First-principles data

formula	symmetry	case	measured	method	remark	result
cubic lithium cesium molybdate	-	-	optical gap = 4.2 eV (single crystal, optical absorption edge)	GW (G₀W₀@PBE)	-	calculated smallest direct gap 6.412 eV
fluorite-type Sn2Pt	Fm-3m, no. 225	-	-	PBEsol	-	density of states within about 0.2 eV of the Fermi level 0.345 states/eV per atom; shear modulus (Hill average) 26.91 GPa; Young's modulus (Hill average) 74.46 GPa; elastic constant C11 149.9 GPa; elastic constant C12 84.67 GPa; elastic constant C44 23.67 GPa
CdSSe4	Pmn21, no. 31	ε_[100] = +0.8%, uniaxial	-	r2SCAN+D3(BJ)	doubtful	mean electron mass 1.20 m_e
Ga3InO6	Cm, no. 8	-	-	GFN1-xTB (tight binding)	-	volume 11.9 Å³/atom
HgBaF2Cl2	R-3m, no. 166	-	-	HSE06@PBE	-	calculated band gap 4.53 eV
InSb3Se4Te2	-	nanosheet	-	PBE	doubtful	electron affinity 4.77 eV
MoZrN2	P-6m2, no. 187	external pressure of 7.5 GPa	-	PW91	-	density of states within about 0.2 eV of the Fermi level 0.528 states/eV per atom; mean Fermi velocity 2.685 10⁵ m/s
BaBF4I	F-43m, no. 216	at the lattice parameters of SrBF4I	-	HSE06	-	calculated smallest direct gap 6.368 eV
FeCoNi	Imm2	+2% biaxial strain in the (001) plane	-	PBE	-	density of states within about 0.2 eV of the Fermi level 1.195 states/eV per atom; mean Fermi velocity 2.405 10⁵ m/s; spin polarisation near the Fermi level -73.42 %; largest spin moment on one atom 2.633 μB; energy relative to the unstrained cell 9.731 meV/atom; mean in-plane stress, positive in tension 6.889 GPa
GaLiSiO4	C2/m, no. 12	-	-	r²SCAN	-	mean distance from the Li site to its 6 nearest neighbours 2.059 Å
silver tantalate (AgTaO3)	R-3c, no. 167	ε_[0001] = +0.75%, uniaxial	-	LDA	-	hole mass (harmonic mean over directions) 1.629 m_e; energy relative to the unstrained cell 0.324 meV/atom; uniaxial stress, positive in tension 1.221 GPa
ZnCdS2	P3m1, no. 156	(0001)-plane biaxial strain: -1%	-	PBEsol	without LO-TO splitting	top optical phonon 329 cm-1
Zr6MnTe2	P-62m	-	-	PBE	-	lattice constant a 7.820 Å; lattice constant c 3.637 Å; density 7.392 g/cm³; mean distance to the nearest neighbour 2.827 Å; shortest distance from Zr to its first shell of neighbours 2.616 Å; longest distance from Zr to its first shell of neighbours 3.637 Å
In2AsSb	P-4m2, no. 115	external pressure of 3 GPa	-	RPBE	without LO-TO splitting	top optical phonon 207 cm-1
InHF2	P4/mmm, no. 123	(001)-plane biaxial strain: +1.5%	-	GW (G₀W₀@PBE)	-	calculated band gap 2.99 eV
rock salt barium sulphide	Fm-3m, no. 225	-	volume = 32.58 Å³/atom (diffraction)	r²SCAN	-	volume 33.2 Å³/atom